Calculated properties

MnFe3PdCo5 (Pmm2) was studied in PBEsol (remark: doubtful; without LO-TO splitting), where its ω_max(Γ) equals 282 cm⁻¹.

Within SevenNet-0 (machine-learned potential), CaBi₂NbO₆ (R3, No. 146) (remark: doubtful: it relaxed to a cell whose proportions differ from the given one's by over 8%) is found to have a volume of 15.1 Å³ per atom.

Ce2Rh3Al (R-3m) was studied in PBEsol+SOC, where its DOS within ~0.2 eV of EF equals 1.500 states/eV per atom.

K₂In₂S₃Te (C2, No. 5) was studied in PET-OMat-S (machine-learned potential), where its frequency of the lowest Γ-point optical mode (negative values denote imaginary frequencies) equals 44.54 cm⁻¹.

Within MACE-MPA-0 (machine-learned potential), TlRbLi2Te2 (P4mm) is found to have a formation enthalpy of -0.88 eV per atom.

YAgCuPb (F-43m) was studied in WC, where its elastic constant C44 equals 43.17 GPa and its Poisson's ratio νH in the Hill approximation equals 0.380.

Within SOGGA11, WSeTe (Cm, No. 8) (remark: doubtful: it includes the strain energy of another functional's geometry) is found to have an energy relative to the C2/m ordering of 57.20 meV/atom.

Mo2Ru7Co (P3m1) was studied in PBEsol, where its magnetic moment equals 0.04 Bohr magnetons per atom.

C₂H₆Br₅SeTa (Cmc2₁, No. 36) (biaxially strained by +0.8% in the (100) plane) was studied in rVV10 (remark: doubtful), where its conduction-band effective mass equals 3.94 m_0.

Within TPSS, La2SnCl2 (R-3m) is found to have a calculated Eg^dir of 0.416 eV.

Within PBEsol, MoCo₃ (I4/mmm, No. 139) is found to have a formation enthalpy of -0.03 eV per atom. As measured, MoCo3 (P63/mmc) has a formation enthalpy of -21.2 kJ/mol (298 K, solid-electrolyte emf data).

Mg₃CdZn₃O₇ (R3m, No. 160) (biaxially strained by -2.4% in the (0001) plane) was studied in PBEsol, where its volume equals 12.1 Å³ per atom.

Within PBEsol+SOC, Ti₃Cu₄ (I4/mmm, No. 139) ((001)-plane biaxial strain: +2.4%, cell clamped out of plane) is found to have a magnetic moment of 0.05 Bohr magnetons per atom.

Within optB88-vdW+SOC, RuNiPtAl (F-43m, No. 216) is found to have a DOS within ~0.2 eV of EF of 1.434 states/eV per atom.

Within TPSSh, Mg₄MnCd₃S₄Te₄ (Cm, No. 8) (+4.5% uniaxial strain parallel to [010]) is found to have a calculated Eg of 2.11 eV.

Within PBEsol, AgGa₂PSe₂ (I-4m2, No. 119) is found to have a median energy of optical transitions of 4.026 eV.

Ca3NiMnO6 (R-3c) (-3.6% biaxial strain in the (11-20) plane) was studied in TASK (remark: not the ground state), where its magnetic moment equals 0.45 Bohr magnetons per atom.

Within PBEsol+D3, delafossite CuInO₂ (R-3m, No. 166) ([0001]–[11-20] shear strain: +2.25%) (remark: doubtful: the gap is so narrow that the bands may be inverted) is found to have a conduction-band effective mass of 0.45 m_0.

Within PET-OMAD-S (machine-learned potential), Li3TaSe4 (I-42m) is found to have an elastic constant C44 of 5.31 GPa, a Poisson's ratio νH in the Hill approximation of 0.402, a longitudinal wave velocity of the polycrystalline aggregate of 2.744 km s⁻¹, a polycrystalline transverse sound velocity of 1.111 km s⁻¹ and an elastic Debye temperature θD of 128.8 K.

Within r2SCAN, CdInBr₃ (Pnma, No. 62) (using the MgInBr₃ cell parameters) is found to have a mean nearest-neighbour distance of 2.831 Å and a ⟨d⟩ from the Cd site to its 6 NNs of 2.777 Å.

VMnAl₂ (P4/mmm, No. 123) was studied in HISS, where its magnetic moment equals 0.99 Bohr magnetons per atom.

Cd4S3Te (Cmmm) was studied in PBEsol, where its volume equals 21.6 Å³ per atom.

RuCuAl₂ (P4/mmm, No. 123) was studied in HSE06, where its formation enthalpy equals -0.65 eV per atom.

WV₂Se₄Te₂ (P3m1, No. 156) (FM state) was studied in rev-vdW-DF2, where its volume equals 22.5 Å³ per atom.

Within r2SCAN+rVV10, PSnF₇ (P-1, No. 2) (remark: doubtful) is found to have a conduction-band effective mass of 1.28 m_0.

HfNiSi₃ (P2/m, No. 10) (biaxially strained by +1.6% in the (100) plane) was studied in r2SCAN, where its length of lattice vector a equals 3.839 Å, its b-axis length equals 3.827 Å, its c-axis length equals 10.41 Å, its volumetric mass density equals 7.114 g/cm^3, its mean nearest-neighbour distance equals 2.329 Å and its smallest first-neighbour distance of nickel equals 2.167 Å.

Within PET-OMat-S (machine-learned potential), HfIr₅Sn₄ (P4/mmm, No. 123) is found to have an incompressibility of 167 GPa.

Within SCAN+rVV10, HfTi₃CrC₅ (R3m, No. 160) (biaxially strained by -1.5% in the (0001) plane) is found to have a DOS within ~0.2 eV of EF of 0.263 states/eV per atom, an elastic strain energy of 8.568 meV/atom and a mean in-plane normal stress in the tension-positive convention of -8.879 GPa.

Within r2SCAN, Hf8Ru3Au (P4/mmm) is found to have a volumetric mass density of 14.09 g/cm^3, a mean nearest-neighbour distance of 2.840 Å, a length of lattice vector a of 3.237 Å, a c-axis length of 21.69 Å and a ⟨d⟩ from the Au site to its 8 NNs of 2.977 Å.

Within PBEsol, Cd₂Mg₃S₃Se₂ (Imm2, No. 44) (biaxially strained by +0.8% in the (010) plane) is found to have a calculated Eg of 1.78 eV.

AuSn₄InSb₄ (P2, No. 3) (under 4.5 GPa pressure) was studied in r2SCAN (remark: doubtful: the cell's symmetry or starting geometry may have kept it from a lower structure), where its DOS within ~0.2 eV of EF equals 0.458 states/eV per atom.

Within r2SCAN, Sn₂Cd₂SeTe₃ (Cmmm, No. 65) is found to have a DOS within ~0.2 eV of EF of 0.203 states/eV per atom.